CdCoTe$_{2}$ in R3m
functional: MACE-MPA-0 (machine-learned potential)
remark: not the ground state
V/N: 30.2 Å³/atom

As$_{3}$Ga$_{3}$InSb in Cm
functional: MACE-MPA-0 (machine-learned potential)
V/N: 26.7 Å³/atom

cubic rubidium magnesium hydride
functional: GGA-PBEsol
V/N: 13.4 Å³/atom

AsGaIn$_{4}$Sb$_{4}$ in Imm2
functional: r²SCAN
V/N: 32.5 Å³/atom

Ta6NbSbN8O8 in P1
functional: r²SCAN
V/N: 13.5 Å³/atom

ordered Hf$_{0.5}$Zr$_{0.5}$S$_{2}$ in P2$_{1}$/c
functional: GGA-PBEsol
V/N: 21.6 Å³/atom

Ag$_{3}$Au in R-3m
functional: EAM (force field)
V/N: 16.9 Å³/atom

Ge$_{4}$Pb$_{3}$Pd$_{8}$Sn in Cm
functional: PET-OMAD-S (machine-learned potential)
V/N: 18.0 Å³/atom

C$_{2}$Hf$_{3}$N in C2/m
functional: PET-MAD-S 1.6 (machine-learned potential)
V/N: 12.2 Å³/atom

AlB2-type titanium diboride
functional: GGA-PBE
V/N: 8.6 Å³/atom
experiment: volume = 8.55 Å³/atom (diffraction)

Ga$_{3}$Ru in P4$_{2}$/mnm
functional: PET-OMat-S (machine-learned potential)
V/N: 18.2 Å³/atom
experiment: volume = 17.56 Å³/atom (diffraction)

Al$_{2}$MgSe$_{4}$ spinel
functional: SevenNet-l3i5 (machine-learned potential)
V/N: 22.7 Å³/atom

ordered CdTe$_{0.5}$Se$_{0.5}$ in P-4m2
functional: PET-MAD-S 1.6+D3(BJ) (machine-learned potential)
V/N: 31.4 Å³/atom

OTeZr in P2$_{1}$3
functional: MACE-MPA-0 (machine-learned potential)
V/N: 17.8 Å³/atom

AlAs$_{2}$Ga$_{2}$InSb$_{2}$ in Pm
functional: DFT-LDA
V/N: 26.3 Å³/atom

delafossite YCuO2 in R-3m
functional: GGA-PBEsol
V/N: 15.1 Å³/atom

Cd$_{2}$S$_{3}$SeZn$_{2}$ in Amm2
functional: r²SCAN
V/N: 23.1 Å³/atom

ordered In$_{0.25}$Ga$_{0.75}$N in P1
functional: GFN1-xTB (tight binding)
V/N: 13.9 Å³/atom

Hf2VCN2 in Imm2
functional: PET-OMat-S (machine-learned potential)
remark: not the ground state
V/N: 11.1 Å³/atom

B19 PtTi in Pmma
functional: PET-MAD-S 1.6 (machine-learned potential)
V/N: 15.4 Å³/atom
experiment: PtTi (Pm-3m): volume = 16.26 Å³/atom (diffraction)

D019 Co$_{3}$W
functional: MACE-MPA-0 (machine-learned potential)
V/N: 11.6 Å³/atom
experiment: volume = 11.69 Å³/atom (diffraction)

FeNiB in Fmmm
functional: GGA-PBEsol
V/N: 8.6 Å³/atom

Cu$_{2}$Ge$_{2}$La in I4/mmm
functional: PET-MAD-S 1.6 (machine-learned potential)
V/N: 17.9 Å³/atom

Al$_{2}$AsInN$_{2}$ in P3m1
functional: r2SCAN+D3(BJ)
V/N: 15.7 Å³/atom

Ga2Al2NAs2P in Pm
functional: PET-MAD-S 1.6 (machine-learned potential)
V/N: 19.0 Å³/atom

PdSSe in P2$_{1}$/c
functional: GGA-PBEsol
V/N: 20.1 Å³/atom

GePt$_{4}$Sn$_{3}$Y$_{4}$ in P-43m
functional: MACE-MPA-0 (machine-learned potential)
V/N: 24.5 Å³/atom

HfTiO4 in C2/m
functional: GGA-PBEsol
V/N: 12.5 Å³/atom

CuAgAl2S4 in I-4
functional: DFT-LDA
V/N: 19.0 Å³/atom

As$_{2}$K$_{2}$S$_{6}$Sn in P-3
functional: MACE-MPA-0 (machine-learned potential)
V/N: 26.1 Å³/atom
experiment: volume = 25.59 Å³/atom (293 K, diffraction)

lanthanum oxyiodide in P4/nmm
functional: SevenNet-l3i5+D3(BJ) (machine-learned potential)
V/N: 26.1 Å³/atom
experiment: volume = 26.12 Å³/atom (diffraction)

paraelectric lithium tantalate
functional: GGA-PBE
V/N: 10.9 Å³/atom
experiment: LiTaO3 (R3c): volume = 10.56 Å³/atom (diffraction)